{"formula": "NaScTiPbO6", "sg": "R3", "xc": "HSE06 hybrid DFT", "calculated bandgap [eV]": 3.67}
{"formula": "CuLi", "sg": "Pm-3m", "xc": "DFT (PBEsol)", "calculated bandgap [eV]": 0.00}
{"formula": "ReNbB2", "sg": "Amm2", "xc": "DFT (PBEsol)", "calculated bandgap [eV]": 0.00}
{"formula": "ordered ZnSe0.5Te0.5", "sg": "I-42d", "xc": "DD-RSH-CAM", "calculated bandgap [eV]": 2.46, "expt.": "ZnSe0.5Te0.5 (alloy, F-43m): band gap = 2.3 eV"}
{"formula": "BaIn2O4", "sg": "Fd-3m", "xc": "mTASK", "calculated bandgap [eV]": 3.47, "expt.": "BaIn2O4 (monoclinic, P21/c): band gap = 2.8 eV (powder, diffuse reflectance)"}
{"formula": "MgRuO4", "sg": "Pnc2", "xc": "r²SCAN+SOC", "calculated bandgap [eV]": 0.00}
{"formula": "MoPt6Zn", "sg": "P4/mmm", "xc": "HSE06 hybrid DFT", "calculated bandgap [eV]": 0.00}
{"formula": "SrMg2In", "sg": "F-43m", "xc": "HISS", "calculated bandgap [eV]": 0.00}
{"formula": "ordered GaTe0.75Se0.25", "sg": "Pm", "xc": "HSE06+D3(BJ)", "calculated bandgap [eV]": 0.72}
{"formula": "Fe6AlGe", "sg": "P4/mmm", "xc": "HISS", "remark": "doubtful: it relaxed to a cell whose proportions differ from the given one's by over 8%", "calculated bandgap [eV]": 0.00}
{"formula": "ordered Mg0.5Zn0.5O", "sg": "P4/mmm", "case": "at 15 GPa", "xc": "DD-r²SCANH", "calculated bandgap [eV]": 5.09, "expt.": "Mg0.5Zn0.5O (alloy): band gap = 4.5 eV (film, metastable solid solution)"}
{"formula": "tialite (aluminum titanate)", "case": "+1.5% biaxial strain in the (100) plane, other dimensions held", "xc": "HSE06 hybrid DFT", "calculated bandgap [eV]": 4.76}
{"formula": "ZrPdSi2", "sg": "R-3m", "xc": "HSE06 hybrid DFT", "calculated bandgap [eV]": 0.00}
{"formula": "TaZrC2", "sg": "R3m", "case": "on the lattice of TaNbC2", "xc": "HSE06 hybrid DFT", "calculated bandgap [eV]": 0.00}
{"formula": "ScPdIn", "sg": "Cmcm", "xc": "HSE12", "calculated bandgap [eV]": 0.00}
{"formula": "ordered Mg0.5Hg0.5S", "sg": "R-3m", "case": "+0.5% biaxial strain in the (0001) plane", "xc": "HSE06 hybrid DFT", "calculated bandgap [eV]": 2.60}
{"formula": "PdIrGe2", "sg": "Pmc2_1", "xc": "HSE06 hybrid DFT", "calculated bandgap [eV]": 0.00}
{"formula": "SrAg4Zn", "sg": "P-6m2", "xc": "HSE06 hybrid DFT", "calculated bandgap [eV]": 0.00}
{"formula": "InAl3AsSb3", "sg": "Cm", "case": "+2% biaxial strain in the (001) plane", "xc": "BLYP", "calculated bandgap [eV]": 0.38}
{"formula": "In4NP2As", "sg": "P3m1", "xc": "r2SCAN meta-GGA", "calculated bandgap [eV]": 0.00}
{"formula": "TiIrCo4", "sg": "F-43m", "xc": "PBEsol+SOC", "calculated bandgap [eV]": 0.00}
{"formula": "Pd2Ag2Al", "sg": "I4/mmm", "xc": "r2SCAN meta-GGA", "calculated bandgap [eV]": 0.00}
{"formula": "Cd3S2Te", "sg": "Cmc2_1", "xc": "DD-r²SCANH", "calculated bandgap [eV]": 2.34}
{"formula": "Zn3Sn2S3Se2", "sg": "R3m", "case": "at 2 GPa", "xc": "HSE06 hybrid DFT", "calculated bandgap [eV]": 0.00}